Computed values

vdW-DF2 run on α-Cr finished: speed of sound for longitudinal waves = 6.71 km/s, transverse sound velocity vt = 3.99 km/s, Debye temp. = 562 K; vs observed: longitudinal speed of sound = 6.65 km/s (polycrystal, 293 K), transverse speed of sound = 4005 m/s (293 K), Debye temperature = 630 K (compiled low-temperature limit)
HSE06, corrected for spin-orbit coupling run on cubic LiI finished: calculated minimum direct band gap = 4.93 eV; vs observed: band gap = 6.1 eV (rock salt, mostly low-temperature values)
r2SCAN meta-GGA run on tetragonal WSi2 finished: volume per atom = 13.4 Å³/atom; vs observed: volume = 13.48 Å³/atom (diffraction)
HSE06 hybrid DFT run on orthorhombic As2O5 finished: lattice parameter a = 4.635 Å, unit-cell edge length b = 8.592 Å, cell parameter along the c axis = 8.616 Å; vs observed: a = 4.626, b = 8.449, c = 8.646 Å (diffraction, on the paper's own axes)
r2SCAN meta-GGA run on Bi3(TeO6)(BO3) [No. 173] finished: calculated minimum direct band gap = 3.42 eV
DFT-LDA run on cubic Laves phase NbCr2 finished: total magnetic moment per atom = 0.00 μ_B/atom
revTPSS run on Sc2Co [No. 140] finished: total magnetic moment per atom = 0.00 μ_B/atom
PBEsol, at 300 K with vibrations, on the crystal relaxed again in that run on Ca2CuO3 [No. 71] finished: volume per atom = 12.4 Å³/atom; vs observed: volume = 12.56 Å³/atom (diffraction)
PBE0 run on ErAu2 [No. 139] finished: volume per atom = 20.3 Å³/atom; vs observed: volume = 19.94 Å³/atom (diffraction)
r²SCANh run on BiMn2O5 [Pbam] finished: volume per atom = 11.5 Å³/atom; vs observed: volume = 11.59 Å³/atom (diffraction)
DFT (PBE) run on fluorite TbO2 [No. 225], 4f electrons not frozen in the core finished: calculated band gap = 0.66 eV; vs observed: band gap = 2.0 eV (fluorite, powder, diffuse reflectance)
vdW-DF2 run on B31 NiSi finished: compression modulus = 121 GPa; vs observed: bulk modulus = 165 GPa (powder, 300 K, synchrotron X-ray diffraction in a diamond anvil cell)
r²SCAN+rVV10 run on RTA (RbTiO(AsO4)) finished: lattice parameter a = 13.208 Å, unit-cell edge length b = 6.670 Å, cell parameter along the c axis = 10.711 Å; vs observed: a = 13.26, b = 6.677, c = 10.766 Å (295 K, diffraction, on the paper's own axes)
DFT (PBE) run on L12 Cu3Au [Pm-3m] finished: speed of sound for longitudinal waves = 4.13 km/s, transverse sound velocity vt = 1.96 km/s, Debye temp. = 273 K; vs observed: Debye temperature = 285 K (calorimetric, low-temperature limit)
vdW-DF-cx run on zinc-blende GaSb finished: long-wavelength transverse optical (TO) phonon frequency = 218 cm-1; vs observed: zone-centre TO phonon = 230 cm⁻¹ (300 K)
vdW-DF3-opt2 run on tetragonal GdC2 finished: ΔEf = -0.28 eV/atom; vs observed: formation enthalpy = -0.361 eV/atom (298 K)
PBE+D3 run on P-phase NaNbO3 finished: lattice parameter a = 5.511 Å, unit-cell edge length b = 5.587 Å, cell parameter along the c axis = 15.475 Å; vs observed: a = 3.915 Å (perovskite, on the paper's own axes)
optB88-vdW run on CeRh3 [No. 221] finished: lattice parameter a = 4.064 Å; vs observed: a = 4.023 Å (Cu3Au type)
r²SCANh run on B2 HfRh finished: volume per atom = 17.2 Å³/atom; vs observed: volume = 16.80 Å³/atom (diffraction)
PBE+D3 run on C15 LaPt2 finished: ΔEf = -1.07 eV/atom
r²SCAN with independent particles and HSE06's gap, where absorption reaches 1 per μm run on Ce3Ga3Ge2O10S3 [No. 190], single point on the HSE06 geometry finished: calculated optical band gap = 3.35 eV
MS2 run on PbBrF [No. 129] finished: compression modulus = 37 GPa
PET-MAD (a learned potential that was trained on r²SCAN), at its own relaxed structure and not DFT's run on RhSi [No. 14] finished: ΔEf = -0.82 eV/atom; vs observed: RhSi (P213): formation enthalpy = -122.17 kJ/mol, or -0.63312 eV/atom
B3LYP run on 1T-TiTe2 (remark: it relaxed far from the starting structure) finished: lattice parameter a = 3.888 Å, cell parameter along the c axis = 9.775 Å; vs observed: a = 3.76 Å (hexagonal)
rVV10 run on C15 NdPt2 finished: ΔEf = -1.03 eV/atom; vs observed: formation enthalpy = -293.8 kJ/mol, or -1.015 eV/atom (powder, direct synthesis calorimetry)
BLYP run on GGG (Gd3Ga5O12) finished: polycrystalline shear modulus G = 74.9 GPa, E (polycrystalline average) = 191 GPa, isotropic Poisson's ratio = 0.274, elastic modulus C11 = 232 GPa, elastic modulus C12 = 94.9 GPa, elastic modulus C13 = 94.9 GPa; vs observed: shear modulus = 88.3 GPa (garnet, 298 K, Hill average of single-crystal stiffnesses), Young's modulus = 225 GPa (garnet, single crystal), Poisson's ratio = 0.28 (garnet, single crystal), C11 = 287.03 GPa (garnet, single crystal, 293 K), C12 = 114.9 GPa (garnet, single crystal, 293 K, sample labelled [100])
RPBE run on A15 Ti3Ir [Pm-3n] finished: ΔEf = -0.56 eV/atom
RPBE run on half-Heusler HfNiSn [F-43m] finished: compression modulus = 119 GPa
RPBE run on spinel CuRh2S4 finished: total magnetic moment per atom = 0.00 μ_B/atom
BEEF-vdW run on spinel CoCr2O4 [No. 227] finished: volume per atom = 10.7 Å³/atom; vs observed: volume = 10.34 Å³/atom (diffraction)
PBE0 run on KV4O10 [Cmcm] (remark: in its own antiferromagnetic order) finished: total magnetic moment per atom = 0.00 μ_B/atom
B3LYP run on TiBr2 [No. 164] (remark: it relaxed far from the starting structure) finished: lattice parameter a = 3.994 Å, cell parameter along the c axis = 10.397 Å; vs observed: a = 3.629, c = 6.492 Å (CdI2 type)